LaSbSe (P4/nmm, No. 129) was studied in r2SCAN+rVV10, where its volume equals 27.9 Å³ per atom.
Within r2SCAN+rVV10, BiBr₄Tl (C2/c, No. 15) is found to have a volume of 37.3 Å³ per atom.
NiPr₃ (Pnma, No. 62) was studied in r2SCAN, where its volume equals 29.6 Å³ per atom.
Within r2SCAN, AlNb₅W₄ (P4/mmm, No. 123) is found to have a volume of 16.8 Å³ per atom.
Within r2SCAN+rVV10, Rb3Pu2HfS6 (C2/m) is found to have a volume of 26.7 Å³ per atom.
PbPd₆Sc (P4/mmm, No. 123) was studied in r2SCAN, where its volume equals 16.3 Å³ per atom.
Within r2SCAN, CuIn₃Mg₄ (P4/mmm, No. 123) is found to have a volume of 20.8 Å³ per atom.
Within r2SCAN, InPd₂Pr₂ (P4/mbm, No. 127) is found to have a volume of 24.2 Å³ per atom.
Within r2SCAN, O₉Pr₂W₂ (P2₁/c, No. 14) is found to have a volume of 13.1 Å³ per atom. Experiment gives it a volume of 12.95 Å³/atom (diffraction).
Al₂HgSe₃ (C2/m, No. 12) was studied in r2SCAN+rVV10, where its volume equals 26.7 Å³ per atom.
Within r2SCAN, CrPd15Zn4 (P4/mmm) is found to have a volume of 14.6 Å³ per atom.
AgCuSn2Te4 (Fmm2) was studied in r2SCAN+rVV10, where its volume equals 30.9 Å³ per atom.